Formula	Symmetry	Case	Method	Remark	Calculated bandgap energy [eV]	measured
Tl₂SeSO₄F₂	#6	-	WC	doubtful: the result may owe much to the strain of another method's geometry	3.1	-
SnCu<sub>4</sub>Ni<sub>2</sub>Sb<sub>7</sub>	Pm	-	SOGGA11	-	0.0	-
Au<sub>2</sub>YbSi<sub>2</sub>	I4/mmm	-	HSE03	-	0.0	-
IrGeSe	-	(001) film, about 14 Å thick (on the ordered crystal's own axes)	r²SCAN	-	0.0	-
VRh5	Cmmm	(010) surface, 11.2 Å film	HSE06	-	0.0	-
W4Mn3Cr5Ge2Si2	Fmm2	-	PBEsol	-	0.0	-
SnZrTe<sub>4</sub>	Imma	(110) face, 11.2 Å thick layer	HSEsol	-	0.5	-
SnAg<sub>2</sub>RaS<sub>4</sub>	I222	-	SCAN	-	0.9	-
Cd<sub>4</sub>ZnS<sub>2</sub>Te<sub>3</sub>	Cm	-	PBE0	-	1.6	-
Sn<sub>4</sub>Pb<sub>4</sub>Se<sub>2</sub>Te<sub>5</sub>S	C2/m	-	CAM-B3LYP	-	2.4	-
TiFe2Si	Fm-3m	-	HISS+SOC	-	2.3	TiFe2Si (full Heusler L2_1, Fm-3m): band gap 0.4 eV (film, 300 K, optical absorption)
Ca<sub>3</sub>N<sub>2</sub> (calcium nitride)	C2/m	(100) face, 4.9 Å thick layer	r²SCAN	-	0.3	bulk Ca3N2 (α, anti-bixbyite, Ia-3): band gap 1.55 eV
HMnCl<sub>3</sub>	P-1	isolated sheet, 1 layer thick	rVV10	not the ground state	1.6	-
ordered CdS<sub>0.75</sub>Se<sub>0.25</sub>	Pmn2<sub>1</sub>	-	HISS	-	2.4	-
Mo<sub>2</sub>SSe<sub>2</sub>Te	Cm	isolated sheet, 2-layer slab	r²SCAN+rVV10	-	1.3	-
Cu<sub>2</sub>SrBaGe<sub>6</sub>	Amm2	-	HSE06	-	0.0	-